First-principles data

At the HSE06 hybrid DFT level, the (100) surface of Al3As2Sb in I-4m2 (4.2 Å film) shows an electron affinity of 3.47 eV.

As measured, YAsO4 (I41/amd) has a volume of 12.40 Å³/atom (diffraction). According to r2SCAN meta-GGA, zircon-type yttrium orthoarsenate has a volume of 13.2 Å³ per atom.

In the lab, bulk TiTe2 (P-3m1) shows a band gap of 0 eV (metallic, no gap). According to r2SCAN+D3(BJ), a sheet of CdI2-type titanium(IV) telluride (1 layer) has a theoretical band gap of 0.00 eV.

At the DFT-LDA level, the (100) surface of Zr3Si2 in P4/mbm (10.7 Å film) shows a theoretical band gap of 0.00 eV.